Calculated properties

When Pd5ZnSe (No. 123) is calculated with DFT-PBEsol, the ρ_ab (phonon-limited, 300 K) is 31.22 micro-ohm cm, the phonon-limited resistivity along the c axis at 300 K is 18.78 micro-ohm cm, the electron-phonon coupling strength λ is 0.192 and the average distance an electron travels between collisions at 300 K is 14.50 nm.
When Ti2PdFeZn2In2 (No. 115) is calculated with DFT-r2SCAN (remark: doubtful), the atomic volume is 16.0 Å^3/atom.
We ran DFT-PBEsol on Li2InAlSeS3 (No. 1) and found that its mean electronic dielectric constant ε_∞ is 5.008 and its polarization-averaged long-wavelength refractive index is 2.238.
We ran DFT-r2SCAN on ZnSiAsP (No. 24) and found that its highest phonon frequency at q = 0 for the cell used in the calculation is 463.6 cm^-1 and its energy relative to the composition-weighted average of ZnSiP2 and ZnSiAs2 in their I-42d forms is 7.988 meV/atom.
We ran DFT (LDA) on Mg3Zn4S7 (No. 160) (remark: doubtful: it includes the strain energy of another functional's geometry) and found that its E_form is -1.13 eV atom⁻¹.
When In4AlSbP4 (No. 44) is calculated with DFT-HSE06, the calculated bandgap energy is 1.23 eV.
We ran MEAM (force field) on FeCo3Mn4 (No. 229) and found that its G_Hill is 45.79 GPa, its Young's modulus E in the Hill approximation is 126.3 GPa, its second-order elastic constant C11 is 192.0 GPa, its second-order elastic constant C12 is 166.0 GPa, its second-order elastic constant C44 is 98.73 GPa and its polycrystalline Poisson's ratio ν (Hill average) is 0.380.
We ran DFT-HSE06 on MgCd3SeTe2S (Pm) and found that its density is 4.940 g/cm^3, its average distance from each atom to its closest neighbor is 2.622 angstrom, its a is 7.644 angstrom, its lattice parameter b is 4.429 angstrom, its unit-cell parameter c is 7.653 angstrom and its interaxial angle β in the conventional cell is 109.3 degrees.
When La3FeSb (P4mm) is calculated with optB88-vdW, the E_form is -0.47 eV atom⁻¹.
When In3AlAs3Sb (Pmm2) is calculated with DFT-HSE06, the calculated E_g^dir is 0.694 eV, the directionally averaged hole effective mass (harmonic mean) is 0.110 m_0, the G_Hill is 30.84 GPa, the Young's modulus E in the Hill approximation is 78.52 GPa, the polycrystalline Poisson's ratio ν (Hill average) is 0.273 and the Vickers hardness (empirical model) is 4.656 GPa.
When platinum monosulfide (No. 131) (-1% [100] uniaxial strain) is calculated with rVV10, the energy difference ΔE with respect to the unstrained lattice is 0.910 meV/atom and the uniaxial stress (tension positive) is -1.447 GPa.
We ran PET-OMAD-S (machine-learned potential) on Mg6IrRh2 (No. 164) and found that its atomic volume is 16.5 Å^3/atom.
When Al3AsSb2 (No. 186) is calculated with PET-OMat-S (machine-learned potential), the lowest optical phonon frequency at Γ (imaginary shown as negative) is 34.37 cm^-1, the mean phonon thermal conductivity κ_ph at a temperature of 300 K is 23.95 W/(m·K), the κ_L (⊥ c, 300 K) is 26.22 W/(m·K), the κ_L along the c axis at 300 K is 19.40 W/(m·K) and the direction-averaged lattice contribution to the thermal conductivity at 300 K with every element isotopically pure is 24.30 W/(m·K).
When Ba2Ag2SeTeF2 (No. 99) is calculated with DFT-PBEsol, the atomic volume is 22.7 Å^3/atom.
We ran DFT-PBEsol on SrCaSn (Pnma) and found that its atomic volume is 33.8 Å^3/atom. In experiments on it, the volume is 35.12 Å³/atom (diffraction).
We ran DFT-PBEsol on Ga2InAsSb2 (Imm2) and found that its elastic Debye temperature θ_D is 246.6 K.
When SiCN2 (No. 31) is calculated with r2SCAN+D3(BJ), the E_form is -0.11 eV atom⁻¹.
We ran DFT-r2SCAN on nickel monosilicide (No. 59) (applied [010]–[100] shear of +4.5%) and found that its lowest optical phonon frequency at Γ (imaginary shown as negative) is 174.8 cm^-1.
When potassium chloride is calculated with DFT-PBEsol, the second-order elastic constant C44 is 6.46 GPa, the polycrystalline Poisson's ratio ν (Hill average) is 0.271, the aggregate compressional wave velocity V_P is 3.958 km/s, the polycrystalline transverse sound velocity is 2.219 km/s and the elastic Debye temperature θ_D is 235.6 K. As measured, KCl (Fm-3m) has a C44 of 6.2 GPa (rock-salt, single crystal, 293 K), a Poisson's ratio of 0.29 (rocksalt), a longitudinal speed of sound of 3.929 km/s (rock salt, single crystal, 298 K, Hill average of single-crystal elastic constants, ultrasonic pulse), a transverse speed of sound of 2.18 km/s (sylvite, isotropic polycrystal average) and a Debye temperature of 230 K (low-temperature value).
We ran DFT-PBEsol on NaRb2TlF6 (No. 148) (under biaxial strain of -1.5% in the (0001) plane) and found that its energy difference ΔE with respect to the unstrained lattice is 1.525 meV/atom and its mean in-plane stress σ_∥ (positive = tensile) is -0.953 GPa.
We ran DFT-HSE06 on BaIrGa2 (No. 166) and found that its calculated bandgap energy is 0.00 eV.
We ran DFT-PBEsol on HgSc2Se4 (P-42m) (remark: without LO-TO splitting) and found that its highest optical phonon frequency at Γ is 285 cm^-1.
When La3P2S (No. 164) is calculated with DFT-PBEsol, the near-Fermi-level density of states (DOS, window half-width ≈ 0.2 eV) is 0.307 states/eV per atom, the G_Hill is 46.20 GPa, the Young's modulus E in the Hill approximation is 116.6 GPa, the second-order elastic constant C11 is 141.4 GPa, the second-order elastic constant C12 is 44.29 GPa and the second-order elastic constant C13 is 60.80 GPa.
When Ti4Ag3Hg (No. 139) is calculated with DFT-HSE06, the E_form is 0.15 eV atom⁻¹.